DFT results

rock-salt CaSe
functional: PBEsol
density ρ: 3.913 g/cm³
average nearest-neighbor distance: 2.934 Å
lattice parameter a: 5.868 Å
mean distance between the calcium site and the 6 closest atoms: 2.934 Å
experiment: density 3.82 g/cm³, a = 5.932 Å (powder, X-ray diffraction)

ZrTi₂C₃ (P3̄m1)
functional: PBEsol
density ρ: 5.689 g/cm³
average nearest-neighbor distance: 2.197 Å
lattice parameter a: 3.136 Å
lattice parameter c: 7.642 Å
mean distance between the titanium site and the 6 closest atoms: 2.180 Å